Simulation summary

compound & symmetry & system & method & remark & result & experimental value \\
\hline
tetragonal Cr2As & P4/nmm & - & GGA-PBEsol & doubtful & mean density of states in a window of roughly ±0.4 eV centred on EF 0.867 states/eV per atom; highest spin magnetic moment among all atomic sites 1.624 μ_B & ordered moment 0.4 μB (for Cr, neutron diffraction) \\
VSiC2 & P3m1 & - & GGA-PBEsol & - & mean density of states in a window of roughly ±0.4 eV centred on EF 0.355 states/eV per atom & - \\
PtSb2 & P31m & on the lattice of PtBi2 & r²SCAN+D3(BJ) & - & mean density of states in a window of roughly ±0.4 eV centred on EF 0.414 states/eV per atom & - \\
tetragonal Fe3Co2Cu7 & P-4m2 & - & GGA-PBE & - & mean density of states in a window of roughly ±0.4 eV centred on EF 0.878 states/eV per atom; spin polarisation near the Fermi level -62.76 %; highest spin magnetic moment among all atomic sites 2.640 μ_B & - \\
Ga6N3P2As & P3m1 & -1.2% biaxial strain in the (0001) plane & revTPSS & - & mean density of states in a window of roughly ±0.4 eV centred on EF 0.079 states/eV per atom & - \\
WVO4 & Cmmm & no spin & LDA+U & - & mean density of states in a window of roughly ±0.4 eV centred on EF 0.463 states/eV per atom; energy difference E − EFM (reference initialized as FM) 945.7 meV per V atom & - \\
ZrNbN2 & P-3m1 & - & r²SCAN & - & mean density of states in a window of roughly ±0.4 eV centred on EF 0.402 states/eV per atom & - \\
monoclinic WTi3S3Se5 & Pm & (001) plane strained biaxially by +2.25% & optB86b-vdW & - & mean density of states in a window of roughly ±0.4 eV centred on EF 0.565 states/eV per atom & - \\
CdI2-type FeI2 & - & +2% [11-20] uniaxial strain, lateral dimensions fixed & r²SCAN+rVV10 & - & mean density of states in a window of roughly ±0.4 eV centred on EF 0.767 states/eV per atom; highest spin magnetic moment among all atomic sites 3.513 μ_B; strain-induced change in total energy 2.246 meV atom⁻¹; tension-positive uniaxial stress 1.167 GPa & unstrained FeI2 (P-3m1): ordered moment 3.7 μB (for Fe) \\
trigonal Sn4C9Si3 & P3m1 & under an applied pressure of 6 GPa & rev-vdW-DF2 & - & mean density of states in a window of roughly ±0.4 eV centred on EF 0.165 states/eV per atom & - \\
orthorhombic ordered Si0.25Sn0.75Se2 & Cmmm & under an applied pressure of 1 GPa & r²SCAN & doubtful & mean density of states in a window of roughly ±0.4 eV centred on EF 0.423 states/eV per atom & - \\
orthorhombic Sn3Si3C2Ge4 & Pmm2 & (100) plane strained biaxially by +2% & DFT-LDA & - & mean density of states in a window of roughly ±0.4 eV centred on EF 0.172 states/eV per atom & - \\